DFT results

Calculations on BaAu2O2 [I41/amd] with B3PW91 yield a computed largest energy gap near the Fermi level of 2.996 eV and a computed E_gap (HOMO-LUMO) of 2.996 eV. With HSE06, we obtain for Pb(Sb) (site 4 of 6) in a sheet of Sb2SSeTe (1-in-18 replacement) (remark: doubtful: the cells may differ in a second way, such as a distortion that only some of them made, so their differences needn't come from the stated change) a computed largest energy gap near the Fermi level of 1.112 eV. Calculations on neutral V(Zn) in ordered Mg0.25Cd0.5Zn0.25O [P1] (32-atom host supercell) with r2SCAN0 (remark: doubtful) yield a computed largest energy gap near the Fermi level of 1.384 eV. With HSE06, we obtain for a neutral Te interstitial in MgCd6Se6Te [R3m] (42-atom cell) a computed largest energy gap near the Fermi level of 1.259 eV and a computed E_gap (HOMO-LUMO) of 1.259 eV. Calculations on Cu(Sn) (6-fold site) in tritin tetroxide [P2_1/c] (1-in-12 replacement) with PBE0-1/3 (remark: doubtful) yield a computed largest energy gap near the Fermi level of 2.054 eV. Experimentally, Sn3O4 (P21/c) has a band gap of 2.46 eV (powder, nanostructure, UV-vis diffuse reflectance). Calculations on Nb(Mg) (4-fold site) in magnesium orthosilicate [Cmc2_1] (1-in-12 replacement) with r2SCAN+rVV10 yield a computed largest energy gap near the Fermi level of 4.158 eV and a computed E_gap (HOMO-LUMO) of 0.483 eV. Measurements on undoped Mg2SiO4 (Pnma) find an optical gap of 8.4 eV (optical absorption and reflectivity). Calculations on ordered W0.25Mo0.75S1.5Se0.5 [Imm2] with r²SCAN yield a computed largest energy gap near the Fermi level of 0.813 eV and a computed E_gap (HOMO-LUMO) of 0.813 eV. With HSE06, we obtain for Br(S) (site 1 of 2) in a sheet of Zr3S5Te (1-in-20 replacement) a computed largest energy gap near the Fermi level of 1.438 eV and a computed E_gap (HOMO-LUMO) of 0.000 eV.